Calculated properties

In5P2As3 (11-20) (space group R3m, rhombohedral), 8.5 Å film by DFT-LDA → IP 5.17 eV
MgInAlO4 (space group R3m), (11-20) surface, 8.2 Å film by DFT (PBE) (remark: doubtful: it includes the strain energy of another functional's geometry) → surface energy 1.15 J m-2
Hf-Zr-Au compound HfZrAu4 (space group C2/m, monoclinic), (100) facet, 13.1 Å film by PET-OMAD-S (machine-learned potential) → surface energy 1.63 J m-2
ThCo2As2 (space group P4/nmm), (100) surface, 6.2 Å film by r2SCAN meta-GGA (remark: doubtful: it includes the strain energy of another functional's geometry) → surface energy 1.38 J m-2
CoNi3H4 (space group Pm-3m) by PET-OMat-S (machine-learned potential) → transverse sound velocity v_t of the polycrystalline aggregate 2.743 km s⁻¹, Θ_D (elastic) 496.5 K
titanium monosilicide (space group Cmmm, orthorhombic), neutral H(i), 32-atom cell, Ti-rich by DFT (PBEsol) → ΔE_f 0.61 eV
BaTlSiH (space group P3m1), (11-20) surface, 4.5 Å film by DFT (PBEsol) → IP 3.56 eV
monoclinic gallia by PET-OMat-S (machine-learned potential) → cell volume per atom 11.0 Å³/atom; vs expt.: volume = 10.44 Å³/atom (273 K, diffraction)
CoNi2Si6 (space group P-3m1), (10-10) surface, 13.2 Å film by DFT (PBE) (remark: doubtful) → density of electronic states g(E) within roughly 0.2 eV on either side of the Fermi level 0.316 states/eV per atom
GaAl2N2As (space group P21, monoclinic) by PBE+D3(BJ) → electron effective mass 0.18 m_e
Zr2NbCN2 (space group Imm2), (010) surface, 6.8 Å film by optB88-vdW → workfunction 3.18 eV
Sr-Pd-Cd-Ga compound SrPdCdGa2 (space group P4/nmm, tetragonal) by DFT (PBEsol) → formation energy -0.56 eV per atom
copper(II) oxide (101) (space group P42/mmc, tetragonal), 12.6 Å film by r2SCAN meta-GGA → average nearest-neighbour interatomic distance 1.888 Å, extent of the slab's atomic coordinates along the surface normal 11.09 Å, separation of the closest pair of atoms 1.832 Å
NiAl2 (space group C2/m), (100) surface, 6.3 Å film by DFT-LDA → density of electronic states g(E) within roughly 0.2 eV on either side of the Fermi level 0.416 states/eV per atom
aluminum gallium telluride AlGaTe2, Pb(Ga) in a sheet, 20% Pb by DFT (PBEsol) → IP 4.35 eV
nickel(II) selenide, (11-20)-oriented film, about 10 Å thick by PBE+D2 → density of electronic states g(E) within roughly 0.2 eV on either side of the Fermi level 0.521 states/eV per atom